{"formula": "TeSe2", "sg": "#164", "xc": "HSE06", "calculated Eg^dir [eV]": 0.37}
{"formula": "Pt2PdBa", "sg": "#166", "case": "(01-15) surface", "xc": "PBEsol", "work function φ [eV]": 3.1}
{"formula": "TaMo5N9", "sg": "Cm", "xc": "r2SCAN", "decomposition energy ΔEd (compound minus competing phases) [meV/atom]": 10, "density of states at the Fermi energy [per eV per atom]": 0.12}
{"formula": "Al12CaSi4O27", "sg": "#147", "xc": "r2SCAN+rVV10", "enthalpy of formation [eV per atom]": -3.3}
{"formula": "Cu2Mg3", "sg": "#127", "case": "(211) surface", "xc": "r2SCAN", "surface energy σ [J/m^2]": 1.1}
{"formula": "Pd6LaNa2KB2", "sg": "#160", "xc": "r2SCAN", "modulus of rigidity (G) [GPa]": 19, "Young's modulus (Y) [GPa]": 52}
{"formula": "CuSrSF", "sg": "#129", "xc": "HSE06", "calculated energy band gap [eV]": 2.9, "measured": "band gap 3.1 eV"}
{"formula": "Ac2BaO4", "sg": "#62", "xc": "r2SCAN", "ρ [g/cm^3]": 8.06, "decomposition energy ΔEd (compound minus competing phases) [meV/atom]": 18, "atomisation energy per atom [eV per atom]": 6.25}
{"formula": "chalcopyrite FeAgSe2", "xc": "HSE06", "calculated energy band gap [eV]": 1.7, "measured": "band gap 0.23 eV (chalcopyrite)"}
{"formula": "spinel Sc2MgSe4", "xc": "r2SCAN", "bulk modulus B [GPa]": 63}
{"formula": "ReLaBa2O6", "sg": "#4", "xc": "r2SCAN", "volume [Å³/atom]": 16}
{"formula": "CsGaC9Te2", "sg": "C2/m", "case": "(001) surface", "xc": "r2SCAN+rVV10", "work function φ [eV]": 4.3}